Crystal  Symmetry  System  measured  Method  Remark  Result
ZrFeCoIn  F-43m  -  -  DFT-LDA  doubtful: the average over energy may be far from the value at the Fermi level itself, and can even change the other way  density of states within about 0.4 eV of the Fermi energy 0.741 states/eV per atom
Ti₂Ni₃PdSi₂Ge₂  C2  -  -  MS-PBEl  doubtful: it includes the strain energy of another functional's geometry  formation energy referenced to the I4mm phases of TiNi₂SiGe and TiPd₂SiGe 12.10 meV atom⁻¹
TbHO₂  P2₁/m  -  ordered moment = 8.02 μB (for Tb, at 4.2 K, by neutron diffraction, on a powder)  r²SCAN  -  highest spin moment of any atom 5.825 μ_B
NbMo₈  I4/mmm  -  -  r²SCAN+D3(BJ)  -  density of states within about 0.2 eV of the Fermi energy 0.499 states/eV per atom
In₃P₂Sb  P2₁  Sn_{Sb} center, site fraction 1/4  -  vdW-DF2  doubtful: it includes the strain energy of another functional's geometry  substitution energy 0.61 eV
Ba₂UCu₂Se₅  C2/m  -  -  GGA-PBEsol  -  lattice constant a 13.93 Å; lattice parameter b 4.155 Å; lattice parameter c 9.549 Å
SnGe₄Si  Cm  (010)-oriented surface, 6.1 Å film with H-terminated surfaces  -  HSE  -  slab thickness between the outermost non-H nuclei 4.173 Å; shortest distance between non-H atoms 2.392 Å
MoReS₃Se  P2/m  nanosheet, 3 monolayers  -  r²SCAN+D3(BJ)  -  energy of cleavage 0.51 J m-2
Ru2Co  P-3m1  -  -  GGA-PBEsol  -  net magnetization 0.28 μ_B/atom
Zr₂TaMoC₄  P1  Ti_{Ta} center, site fraction 1/4  -  r²SCAN+SOC  doubtful: the cells may differ in a second way, such as a distortion that only some of them made, so their differences needn't come from the stated change  density of states within about 0.4 eV of the Fermi energy 0.320 states/eV per atom
YScSe2  P-3m1  neutral Se vacancy, 36-atom cell  -  HSE03  -  density of states within about 0.4 eV of the Fermi energy 0.539 states/eV per atom
Ra₂CdBi₂  C2/c  Zn_{Cd} center, site fraction 1/6  -  HSE  -  calculated widest gap in the density of states around EF 0.551 eV; calculated highest occupied to lowest unoccupied eigenvalue gap 0.551 eV
ScHfIrPd  F-43m  neutral Hf-on-Ir antisite, 32-atom cell  -  r²SCAN  -  average outward breathing displacement of the defect's nearest neighbours 0.082 Å; largest displacement of a host atom 0.100 Å
SrAu2In  P63/mmc  (10-10) surface, 12.4 Å film  -  HSE  doubtful: it includes the strain energy of another functional's geometry  specific surface energy 0.84 J m-2
Ti₆Sn₂O  Fm-3m  (111)-oriented surface, 14.3 Å slab  -  HSE  -  calculated electronic band gap 0.00 eV
IrRhGa₈Al₂  I422  -  -  OFR2  -  volume per atom 16.2 Å^3/atom